formula  symmetry  system  functional  remark  result  measured
Li3 Mn3 O8 Sb1  C2/m  -  DFT (PBEsol)  -  shortest distance from O to its first shell of neighbours 1.934 Å; longest distance from O to its first shell of neighbours 2.408 Å  -
Ge1 Mg2 N4 Si1  Pc  -  r2SCAN meta-GGA  -  static permittivity 8.5  -
S1 Se1 Te1 Zn3  P3m1  -  DFT (PBE)  -  lowest optical phonon at the zone centre (negative if imaginary) 38.37 cm⁻¹  -
HfTiO<sub>4</sub> (hafnium titanate)  Pc  on the lattice of HfZrO4  DFT (PBEsol)  -  calculated band gap 2.76 eV  HfTiO4 (orthorhombic, Pbcn): optical gap = 3.42 eV (film, annealed, indirect allowed transition, XPS Hf:Ti 0.38:0.62, optical absorption)
S3 Se1 Sn2  Cm  +1.5% biaxial strain in the (100) plane, other dimensions held  PBE+D3(BJ)  -  mean distance to the nearest neighbour 2.622 Å; shortest distance from Se to its first shell of neighbours 2.711 Å; longest distance from Se to its first shell of neighbours 2.714 Å  -
D023 hafnium trialuminide  -  -  r2SCAN meta-GGA  -  density of states within about 0.2 eV of the Fermi level 0.272 states/eV per atom; melting point 1774 K  melting point = 1863 K (assessed phase diagram)
Cl2 Fe1 Ga1 O2  -  freestanding sheet  DFT-LDA  doubtful  ionization energy 6.75 eV  -
Mo (molybdenum)  -  -  rSCAN  -  elastic constant C44 102.4 GPa; Poisson's ratio (Hill average) 0.304; longitudinal speed of sound in a polycrystal 6.553 km/s; transverse speed of sound in a polycrystal 3.478 km/s; elastic Debye temperature 462.6 K  C44 = 109.2 GPa (bcc, 298 K), Poisson's ratio = 0.32 (isotropic), longitudinal speed of sound = 6.29 km/s (293 K), transverse speed of sound = 3.35 km/s (polycrystal, 295 K), Debye temperature = 450 K (calorimetric, low-temperature limit)